{"compound": "Zn7SeTe6", "space_group": "R3m", "system": "As substituting for Te (site 4 of 6), 1 in 18", "method": "r2SCAN meta-GGA", "cell length a [Å]": 4.262, "c-axis lattice parameter [Å]": 73.00, "average distance from the impurity site to the 4 nearest atoms [Å]": 2.409, "relative change in volume per atom [%]": -1.344}
{"compound": "CaRh6Ge3Sb", "space_group": "P-6m2, No. 187", "system": "substitutional silicon on the germanium site (SiGe), 1 out of 9", "method": "r2SCAN meta-GGA", "cell length a [Å]": 7.303, "c-axis lattice parameter [Å]": 3.826, "average distance from the impurity site to the 6 nearest atoms [Å]": 2.463, "relative change in volume per atom [%]": -0.498}
{"compound": "Ta5Mo4Fe", "space_group": "P4/mmm", "method": "r2SCAN meta-GGA", "cell length a [Å]": 3.197, "c-axis lattice parameter [Å]": 15.88}
{"compound": "Pt5Se4", "space_group": "P21/c", "method": "r2SCAN meta-GGA", "cell length a [Å]": 6.611, "unit cell dimension b [Å]": 4.656, "c-axis lattice parameter [Å]": 11.21, "density [g/cc]": 12.69, "average nearest-neighbour interatomic distance [Å]": 2.448, "conventional unit-cell parameter β [°]": 101.6, "experiment": "a = 6.584, b = 4.602, c = 11.1 Å (single crystal, X-ray diffraction, on the paper's own axes), density = 12.79 g/cm³ (luberoite, measured specific gravity, synthetic)"}
{"compound": "HfNbN2", "space_group": "P-6m2", "system": "Bi substituting for Nb (site 1 of 2), 1 in 12", "method": "r2SCAN meta-GGA", "cell length a [Å]": 3.079, "c-axis lattice parameter [Å]": 16.59, "average distance from the impurity site to the 6 nearest atoms [Å]": 2.421, "relative change in volume per atom [%]": 2.029}
{"compound": "potassium tritelluride (K2Te3)", "space_group": "Pnma, No. 62", "method": "HSE06 hybrid DFT", "cell length a [Å]": 16.13, "unit cell dimension b [Å]": 10.26, "c-axis lattice parameter [Å]": 4.731, "experiment": "a = 15.952, b = 10.343, c = 4.645 Å (diffraction, on the paper's own axes)"}
{"compound": "kyanite (Al2SiO5)", "system": "substitutional iridium on the silicon site (IrSi) (site 2 of 2), 1 out of 4", "method": "HSE06 hybrid DFT", "cell length a [Å]": 5.573, "unit cell dimension b [Å]": 7.255, "c-axis lattice parameter [Å]": 8.041, "average distance from the impurity site to the 4 nearest atoms [Å]": 1.889, "relative change in volume per atom [%]": 3.493}
{"compound": "Mn12Ge5", "space_group": "R32, No. 155", "method": "r2SCAN meta-GGA", "cell length a [Å]": 7.104, "c-axis lattice parameter [Å]": 16.96}
{"compound": "HfMnIr2", "space_group": "Fm-3m, No. 225", "method": "r2SCAN meta-GGA", "cell length a [Å]": 6.332}
{"compound": "wurtzite boron phosphide", "space_group": "P6_3mc, No. 186", "method": "r2SCAN meta-GGA", "cell length a [Å]": 3.188, "c-axis lattice parameter [Å]": 5.290, "density [g/cc]": 2.981, "average nearest-neighbour interatomic distance [Å]": 1.957, "shortest interatomic distance d_min [Å]": 1.957, "experiment": "BP (cubic, F-43m): density = 2.97 g/cm³ (theoretical density)"}
{"compound": "Ti3Ir4In", "space_group": "P4/mmm, No. 123", "system": "substitutional cadmium on the indium site (CdIn), 1 out of 4", "method": "r2SCAN meta-GGA", "cell length a [Å]": 4.151, "c-axis lattice parameter [Å]": 7.099, "average distance from the impurity site to the 12 nearest atoms [Å]": 2.828, "relative change in volume per atom [%]": -0.154}
{"compound": "Ba3Ca3As2P4", "space_group": "P-62m, No. 189", "system": "substitutional antimony on the arsenic site (SbAs), 1 out of 6", "method": "HSE06 hybrid DFT", "cell length a [Å]": 8.111, "c-axis lattice parameter [Å]": 6.286, "average distance from the impurity site to its closest neighbour [Å]": 2.742, "relative change in volume per atom [%]": 1.119}
{"compound": "MoSSe", "space_group": "Pnnm, No. 58", "method": "HSE06+D3", "cell length a [Å]": 5.526, "unit cell dimension b [Å]": 12.86, "c-axis lattice parameter [Å]": 3.198, "density [g/cc]": 6.050, "average nearest-neighbour interatomic distance [Å]": 2.420, "mean interlayer spacing ⟨d⟩ [Å]": 6.428}
{"compound": "ZrOHBr", "space_group": "R3m, No. 160", "method": "r2SCAN+D3(BJ)", "cell length a [Å]": 3.383, "c-axis lattice parameter [Å]": 17.69, "density [g/cc]": 5.345, "average nearest-neighbour interatomic distance [Å]": 2.189, "mean O–neighbor distance (6 nearest neighbors) [Å]": 2.235}
{"compound": "TiVC", "space_group": "I-4m2, No. 119", "method": "r2SCAN meta-GGA", "cell length a [Å]": 4.126, "c-axis lattice parameter [Å]": 8.613, "density [g/cc]": 5.020, "average nearest-neighbour interatomic distance [Å]": 2.022, "shortest interatomic distance d_min [Å]": 1.989}
{"compound": "Sr2Au2Bi", "space_group": "P4/mbm, No. 127", "method": "r2SCAN meta-GGA", "cell length a [Å]": 8.203, "c-axis lattice parameter [Å]": 4.261}